First-principles data

Experiment gives TiBr4 (Pa-3) a formation enthalpy of -617.98 kJ/mol (298 K). cubic TiBr$_4$ was studied in PBE, where its enthalpy of formation equals -1.2 eV per atom.

When CoSi (P213) is measured, the C11 is 345.3 GPa (single crystal, 300 K) and the C12 is 133.2 GPa (single crystal, 6.5 K, sound velocities). Within r2SCANh, B20 CoSi is found to have an isotropic modulus of rigidity of 141 GPa, a polycrystalline Young's modulus E of 358 GPa, an effective isotropic Poisson ratio of 0.271, an elastic stiffness constant C$_{11}$ of 443 GPa, an elastic stiffness constant C$_{12}$ of 169 GPa and an elastic stiffness constant C$_{13}$ of 169 GPa.

In the lab, VB2 (P6/mmm) shows a = 2.998, c = 3.057 Å (AlB2 type). Within optB86b-vdW, hexagonal VB$_2$ is found to have a length of lattice vector a of 2.991 Å and a c-axis lattice parameter of 3.019 Å.

Measurements on PtSb2 (Pa-3) find a volume of 22.28 Å³/atom (diffraction). pyrite-type PtSb$_2$ was studied in r2SCANh, where its volume equals 23 A^3/atom.

alpha-Ti$_2$O$_3$ was studied in HSE06+D3, where its elastic stiffness constant C$_{33}$ equals 303 GPa, its elastic stiffness constant C$_{44}$ equals 80.5 GPa and its elastic stiffness constant C$_{66}$ equals 104 GPa.

ordered Mg$_{0.75}$Cd$_{0.25}$ (P6$_3$/mmc, No. 194) was studied in MS2, where its volume equals 21 A^3/atom.

Experiment gives CdSnP2 (I-42d) a formation enthalpy of -89.8 kJ/mol, or -0.233 eV/atom. Within r2SCAN+D4, chalcopyrite CdSnP$_2$ is found to have an enthalpy of formation of -0.2 eV per atom.

In the lab, HgSb4S8 (C2/c) shows a band gap of 1.68 eV (powder, diffuse reflectance absorption edge). HgSb$_4$S$_8$ (C2/c, No. 15) was studied in optB86b-vdW, where its calculated energy band gap equals 0.9 eV.

Within PBE+D3, double perovskite Ca$_2$AlNbO$_6$ is found to have an enthalpy of formation of -3.1 eV per atom.

NdPO$_4$ (P2$_1$/c, No. 14) was studied in HSEsol (remark: 4f levels left out), where its calculated direct gap E$_g$^dir equals 7.59 eV.

Within PBE, GdAg$_2$ (I4/mmm, No. 139) is found to have an enthalpy of formation of -0.3 eV per atom.

Within PBE, Li2PbGeS4 (I-42m) is found to have a volume of 21 A^3/atom.

Experiment gives CdTeO3 (Pnma) a volume of 14.95 Å³/atom (293 K, diffraction). β-CdTeO$_3$ (Pnma, No. 62) was studied in PBE0, where its volume equals 15 A^3/atom.

In experiments on Bi2O3 (P21/c), the formation enthalpy is -574 kJ/mol (monoclinic, 298 K). Within LDA, alpha-Bi$_2$O$_3$ (P2$_1$/c, No. 14) is found to have an enthalpy of formation of -1.5 eV per atom.

In the lab, NaNiO2 (C2/m) shows a volume of 9.98 Å³/atom (diffraction). O'3-NaNiO$_2$ was studied in r2SCAN0, where its volume equals 10 A^3/atom.

In experiments on EuF3 (Pnma), a = 6.616, b = 7.013, c = 4.392 Å (diffraction, on the paper's own axes). orthorhombic EuF$_3$ was studied in r2SCAN, where its length of lattice vector a equals 6.640 Å, its b-axis lattice constant equals 7.017 Å and its c-axis lattice parameter equals 4.368 Å.

Experimentally, As2Te3 (C2/m) has a bulk modulus of 24 GPa (powder, high-pressure X-ray diffraction). Within PBE, Reuss's bound, as under hydrostatic pressure, α-As$_2$Te$_3$ (C2/m, No. 12) is found to have a compression modulus of 10 GPa.

In experiments on InCl (P213), the volume is 29.56 Å³/atom (diffraction). α-InCl (P213) was studied in r2SCANh, where its volume equals 30 A^3/atom.

In the lab, NaBa4Sb3O12 (Im-3m) shows a static permittivity of 14.8 (cubic, at 1 MHz). Within PBE+D3, NaBa$_4$Sb$_3$O$_{12}$ (Im$\bar{3}$m, No. 229) is found to have a static relative permittivity of 27.

Within r2SCAN, hexagonal perovskite Ba$_5$Nb$_4$O$_{15}$ is found to have a high-frequency relative permittivity of 4.61.

Within BEEF-vdW, La$_{10}$OSe$_{14}$ (I4$_1$/acd, No. 142) is found to have an enthalpy of formation of -2.2 eV per atom.

Measurements on K4Nb6O17 (Pna21) find a band gap of 3.3 eV (layered photocatalyst). K$_4$Nb$_6$O$_{17}$ (Pna2$_1$, No. 33) was studied in HSE06+D3, where its calculated energy band gap equals 4.5 eV.

As measured, CrB (Cmcm) has a = 2.972, b = 7.865, c = 2.93 Å (powder, X-ray diffraction, on the paper's own axes). Within BLYP, CrB (Cmcm, No. 63) is found to have a length of lattice vector a of 2.970 Å, a b-axis lattice constant of 7.915 Å and a c-axis lattice parameter of 2.934 Å.

Rb$_3$Ta$_2$AsS$_{11}$ (Cc, No. 9) was studied in r2SCAN, where its enthalpy of formation equals -1.0 eV per atom.